Compound; Space group; System; Method; Remark; Result; measured
ordered Sn0.5Si0.5O2; Cmmm, #65; +3% biaxial strain in the (001) plane, other dimensions held; CHGNet 0.3.0 (machine-learned potential); -; "E_strain 24.15 meV atom⁻¹; average in-plane stress (tensile positive) 11.56 GPa"; -
Zn3S2Se; Cc, #9; -2.4% uniaxial strain along [100]; HSE06@PBE; -; calculated minimum direct band gap 3.161 eV; -
ordered Cd0.75Zn0.25S; P-43m, #215; -; SevenNet-0 (machine-learned potential); -; compression modulus 56 GPa; -
wurtzite gallium mononitride; P63mc, #186; -1% uniaxial strain along [1-100]; Stillinger-Weber (force field); without LO-TO splitting; highest phonon wavenumber at q = 0 (without LO–TO splitting) 870 cm^-1; unstrained GaN (P63mc): highest zone-centre phonon 692 cm⁻¹ (300 K, inelastic x-ray scattering)
alpha-ThSi2-type lanthanum disilicide; I41/amd, #141; -; PBEsol; -; "electronic density of states near the Fermi level (within about 0.2 eV) 0.512 states/eV per atom; unscreened plasma energy averaged over polarisation directions 5.295 eV; intraband plasma frequency ωp (E ∥ ab) 5.295 eV; free-carrier plasma energy in the c direction 5.295 eV; directionally averaged resistivity–mean free path product 12.17 10⁻¹⁶ Ω m²; basal-plane ρλ 12.34 10⁻¹⁶ Ω m²"; -
AlSb; F-43m; -1.6% uniaxial strain along [110]; GW (G₀W₀@PBE); -; calculated minimum direct band gap 2.282 eV; unstrained AlSb (zincblende, F-43m): smallest direct gap 2.22 eV (298 K, electroreflectance)
ordered Cd0.5Zn0.5BrI; Pmm2, #25; -; PBE+D3(BJ); without LO-TO splitting; highest phonon wavenumber at q = 0 (without LO–TO splitting) 211 cm^-1; -
Al3BN2As2; Pmm2, #25; -; PBE; -; volume per atom 14.4 Å³/atom; -
ordered Si0.5Ge0.5; P21, #4; -; PET-OMat-S (machine-learned potential); -; compression modulus 59 GPa; -
half-Heusler DyNiSb; -; -; PBEsol; -; "a-axis length 6.272 angstrom; theoretical density 9.234 g/cc; mean nearest-neighbor separation 2.716 angstrom"; a = 6.308 Å (diffraction)
Ge2Al2S5; P-3m1; -; rev-vdW-DF2; -; "theoretical density 3.490 g/cc; mean nearest-neighbor separation 2.516 angstrom; a-axis length 3.619 angstrom; c-axis length 15.08 angstrom; average of the 3 shortest interatomic distances from the Al site 2.351 angstrom"; -
ordered Rb0.5K0.5DyS2; C2/m, #12; -1% biaxial strain in the (001) plane; SevenNet-0 (machine-learned potential); -; "E_strain 1.559 meV atom⁻¹; average in-plane stress (tensile positive) -0.940 GPa"; -
Hf2Nb3N5; R-3m; at 20 GPa; PBEsol; -; electronic density of states near the Fermi level (within about 0.2 eV) 0.364 states/eV per atom; -
dicesium trisulfide; Cmc21, #36; -; HSE06@PBE; -; calculated band gap Eg 2.40 eV; -
Be12Ta; I4/mmm, #139; +4.5% biaxial strain in the (100) plane; PBEsol; -; volume per atom 9.3 Å³/atom; -
Nb3TiO8; Cmmm; -4.5% uniaxial strain along [010]; MACE-MPA-0 (machine-learned potential); -; volume per atom 11.6 Å³/atom; -
Hf2ZrWSi4; Pmmm; at 12 GPa; r2SCAN; -; volume per atom 15.5 Å³/atom; -
Cd4CuGaO6; P2/m, #10; at 4.5 GPa; PBEsol; -; electronic density of states near the Fermi level (within about 0.4 eV) 0.175 states/eV per atom; -
ScPb2NbO6; Pmm2, #25; -4.5% biaxial strain in the (010) plane; AM05; -; directionally averaged hole effective mass (harmonic mean) 0.479 mₑ; -
NbMo2CrN4; P2/m; -; PBEsol; -; "shortest Mo–X distance (X in the first shell) 2.123 angstrom; largest Mo–ligand distance in the first coordination shell 2.200 angstrom"; -
LaMnCo; Imma, #74; -; PBE; -; net magnetic moment μ 1.04 μB/atom; -
TaWSe2Te2; P3m1, #156; -0.75% biaxial strain in the (0001) plane; PBE+D3(BJ); -; "E_strain 1.053 meV atom⁻¹; average in-plane stress (tensile positive) -0.949 GPa"; -
CuCrTe2; P-4m2, #115; -; PBEsol; -; volume per atom 26.0 Å³/atom; -
Cd7Se2Te5; R3m, #160; -; PBE; -; volume per atom 34.4 Å³/atom; -
PbGe; F-43m, #216; -; PBE; -; volume per atom 33.5 Å³/atom; -
TiMoC2; R-3m, #166; on the lattice of VMoC2; PBEsol; -; "mean nearest-neighbor separation 2.109 angstrom; average of the 6 shortest interatomic distances from the Ti site 2.102 angstrom"; -
B2 ruthenium monoaluminide; Pm-3m, #221; -; PBE; -; "theoretical density 7.848 g/cc; mean nearest-neighbor separation 2.601 angstrom; a-axis length 3.004 angstrom; average of the 8 shortest interatomic distances from the Ru site 2.601 angstrom"; density 7.87 g/cm³ (CsCl type (B2), theoretical density), a = 2.992 Å (diffraction)
ordered CeTe0.5S0.5; P4/mmm, #123; -1% biaxial strain in the (100) plane; PET-OMat-S (machine-learned potential); -; volume per atom 28.0 Å³/atom; -
MgCdF4; Cmmm; -; SevenNet-l3i5 (machine-learned potential); -; lowest zone-center optical phonon frequency (negative if imaginary) 58.53 cm^-1; -
ordered Ta0.5Nb0.5P4; P4/mmm, #123; -; LDA; doubtful: it includes the strain energy of another functional's geometry; formation energy per atom -0.32 eV per atom; -
FeRhPdSn; F-43m, #216; at 15 GPa; PBEsol; -; "a-axis length 6.085 angstrom; theoretical density 11.32 g/cc; mean nearest-neighbor separation 2.635 angstrom; average of the 8 shortest interatomic distances from the Fe site 2.635 angstrom"; -
Cu3Hg3P4; P-43m, #215; -; PBE+D3(BJ); doubtful: it includes the strain energy of another functional's geometry; formation energy per atom 0.28 eV per atom; -